Simulation summary

With r²SCAN, we obtain for SnTiCa2O6 (space group P4/mmm, No. 123) (at 3 GPa) a calculated minimum direct band gap of 2.975 eV.
With LAK, we obtain for InSc2YN4 (space group P1, No. 1) a calculated minimum direct band gap of 1.387 eV.
With GW (G0W0 from LDA), we obtain for rock-salt cesium bromide (space group Fm-3m, No. 225) a calculated minimum direct band gap of 6.655 eV. Experimentally, CsBr (Pm-3m) has a band gap of 7.3 eV.
Calculations on PtHfS2Se2 (space group P3m1, No. 156) (-1% uniaxial strain along [1-100]) with DFT-LDA yield a calculated minimum direct band gap of 1.190 eV.
With TPSS, we obtain for ordered Ga0.5Al0.5N (space group P3m1, No. 156) (+2% uniaxial strain along [0001], other dimensions held) a calculated minimum direct band gap of 2.478 eV.
With HSE06@PBE, we obtain for YNaRb2F6 (space group Fm-3m, No. 225) (on the lattice of Cs2NaYF6) a calculated minimum direct band gap of 8.350 eV.
With HSE06@PBE, we obtain for ordered Mg0.2Cd0.8O (space group Cm, No. 8) a calculated minimum direct band gap of 1.423 eV.
With BLYP, we obtain for alpha-boron suboxide a calculated minimum direct band gap of 2.258 eV.
Calculations on MoW2Si6 (space group C222, No. 21) with HSEsol yield a calculated minimum direct band gap of 1.028 eV.
Calculations on ordered ScIn0.5Ga0.5O3 (space group R3, No. 146) with MS2 yield a calculated minimum direct band gap of 3.530 eV.
Calculations on Pb2SrTi3O9 (space group Amm2) with r²SCAN yield a calculated minimum direct band gap of 2.699 eV.
With GGA-PBE, we obtain for Al6P5As (space group P-4m2, No. 115) (at 2 GPa) a calculated minimum direct band gap of 1.491 eV.
Calculations on Ga2PAs (space group Cm) (-1.6% uniaxial strain along [001]) with GW (G0W0 from PBEsol) yield a calculated minimum direct band gap of 1.555 eV. Experiment gives GaP0.5As0.5 (alloy, F-43m) a smallest direct gap of 2.04 eV (polycrystal, 1e+17 carriers per cm³, 300 K, electroreflectance).
With PBE0, we obtain for ZnO (space group F-43m) a calculated minimum direct band gap of 3.032 eV. As measured, ZnO (F-43m) has a band gap of 3.27 eV (zinc blende).
Calculations on Al3LuLa2O9 (space group Cmmm, No. 65) (at 2.5 GPa) with HSE06@PBE yield a calculated minimum direct band gap of 5.364 eV.
Calculations on TaInC2 (space group P63mc, No. 186) with HSE yield a calculated minimum direct band gap of 2.495 eV.